intermetallic TiWAgCu2 (No. 107) was studied in LAK, where its average volume per atom equals 15 Å^3/atom.
In2NSb (No. 156) (on the lattice of In2NAs) was studied in PBE, where its average nearest-neighbor distance equals 2.307 Å and its average Sb-site bond length (4 nearest neighbors) equals 2.711 Å.
Within PBE, a sheet of PbSe (+2.4% biaxial strain in its plane) is found to have a conduction-band effective mass of 0.14 m_0.
Ga2NAs (No. 115) was studied in PBEsol, where its lowest optical-branch frequency at the BZ center (negative for an imaginary mode) equals 101.5 cm⁻¹.
Ti3SeS2 (P-6m2) was studied in PBE, where its average volume per atom equals 16 Å^3/atom.
Within PBE, intermetallic NbW2Re (No. 99) (remark: doubtful) is found to have a mean Fermi velocity ⟨v_F⟩ of 4.551 10⁵ m/s.
the indium gallium aluminum arsenide InGaAlAs3 (No. 156) was studied in PBE (remark: doubtful), where its elastic modulus C44 equals 29.55 GPa, its Poisson's ratio (Voigt–Reuss–Hill average) equals 0.262, its empirical Vickers hardness estimate equals 4.723 GPa, its isotropic aggregate V_P equals 4.548 km/s, its polycrystalline transverse sound velocity equals 2.581 km/s and its θ_D from the mean sound velocity equals 289.4 K.
Si2CGe (No. 156) (+3% biaxial strain in the (0001) plane, other dimensions held) was studied in PET-OMAD-S (machine-learned potential), where its energy relative to the unstrained structure equals 18.41 meV atom⁻¹ and its average in-plane normal stress (+ tensile, − compressive) equals 6.048 GPa.
the strontium calcium hafnium oxide SrCaHf2O6 (No. 123) was studied in r2SCAN, where its formation energy equals -3.5 eV/atom.
Within PBE, cubic BaTiO3 (Pm-3m) is found to have a calculated smallest direct gap of 1.895 eV. Measurements on it find a band gap of 3.41 eV (thermal gap from high-temperature equilibrium conductivity (above 600 C), conductivity minimum vs PO2).
Within SevenNet-l3i5 (machine-learned potential), IrCo5 (Amm2) (+2% biaxial strain in the (100) plane) is found to have an average volume per atom of 12 Å^3/atom.
Within PET-OMAD-S (machine-learned potential), NaCl-type lanthanum monosulfide (at 1 GPa) is found to have an average volume per atom of 24 Å^3/atom. As measured, LaS (Fm-3m) at ambient pressure has a volume of 25.08 Å³/atom (diffraction).
Within PET-OMat-S (machine-learned potential), the hafnium oxide Hf6O (No. 163) (+1% biaxial strain in the (0001) plane) is found to have an energy relative to the unstrained structure of 2.910 meV atom⁻¹ and an average in-plane normal stress (+ tensile, − compressive) of 2.271 GPa.
Within PBEsol, the titanium niobium nitride TiNbN2 (No. 123) (-1.6% biaxial strain in the (001) plane) is found to have a strain component in the direction normal to (001) of 0.781 %.
Within PBEsol, the lead cadmium selenide PbCdSe2 (No. 160) (at 4 GPa) is found to have a relative volume change of -8.767 %.
Within PBE, CdZnSSe (No. 25) (+1% biaxial strain in the (010) plane) (remark: doubtful) is found to have an ε_∞ (isotropic average) of 6.986 and a long-wavelength refractive index n_∞ averaged over polarisation directions of 2.643.
NiAs-type NiTe (P63/mmc) was studied in PW91, where its lowest optical-branch frequency at the BZ center (negative for an imaginary mode) equals 109.5 cm⁻¹.
Within PBE+D3(BJ), SnGeS2Se2 (No. 6) (+2.4% uniaxial strain along [001]) (remark: without LO-TO splitting) is found to have a maximum zone-center phonon frequency (no LO-TO splitting) of 321 cm⁻¹.
Within PET-MAD-S 1.6 (machine-learned potential), CdBe4SSe4 (No. 44) is found to have a G_H of 42.94 GPa, a Young's modulus (Voigt–Reuss–Hill average) of 107.8 GPa, a Poisson's ratio (Voigt–Reuss–Hill average) of 0.256, an isotropic aggregate V_P of 5.433 km/s, a polycrystalline transverse sound velocity of 3.112 km/s and a θ_D from the mean sound velocity of 388.6 K.
Ta2PAsO10 (No. 6) (at 10 GPa) was studied in PET-OMAD-S (machine-learned potential), where its average volume per atom equals 12 Å^3/atom.
Within PBE, V2Ti2CN (Pm) is found to have a formation energy of -0.9 eV/atom.
the tin strontium titanium oxide SnSrTi2O6 (No. 99) was studied in MACE-MPA-0 (machine-learned potential) (remark: doubtful: it relaxed to a cell whose proportions differ from the given one's by over 8%; without LO-TO splitting), where its maximum zone-center phonon frequency (no LO-TO splitting) equals 851 cm⁻¹.
Within PBE, the rubidium vanadium bromide RbVBr3 (No. 194) (on the lattice of RbVCl3) is found to have an average nearest-neighbor distance of 2.793 Å and an average Br-site bond length (2 nearest neighbors) of 2.598 Å.
Within PW91, W2Sn2SeTe7 (No. 156) (remark: doubtful: it includes the strain energy of another functional's geometry) is found to have a formation energy of 0.0 eV/atom.
Within MACE-MPA-0 (machine-learned potential), Y2BiSbO7 (No. 74) (remark: without LO-TO splitting) is found to have a maximum zone-center phonon frequency (no LO-TO splitting) of 798 cm⁻¹.
Pb2MgS2Se (No. 164) (+3% biaxial strain in the (0001) plane) was studied in PBEsol, where its lowest optical-branch frequency at the BZ center (negative for an imaginary mode) equals 48.75 cm⁻¹.
SnSi2Ge3 (P3m1) (+2% uniaxial strain along [0001], other dimensions held) was studied in PBEsol, where its calculated bandgap energy equals 0.0 eV.
Within BLYP, Sr2SnTiO6 (P4/mmm) is found to have a calculated smallest direct gap of 2.330 eV.
the yttrium scandium aluminum nitride YScAlN3 (No. 156) was studied in GW (G0W0 from LDA), where its calculated bandgap energy equals 1.2 eV.
intermetallic NbIr (No. 123) was studied in optB88-vdW, where its formation energy equals -0.5 eV/atom.
Within SevenNet-l3i5 (machine-learned potential), WNbVSi6 (P2) is found to have a lowest optical-branch frequency at the BZ center (negative for an imaginary mode) of 97.14 cm⁻¹.
wurtzite gallium arsenide was studied in r2SCAN, where its lowest optical-branch frequency at the BZ center (negative for an imaginary mode) equals 60.25 cm⁻¹.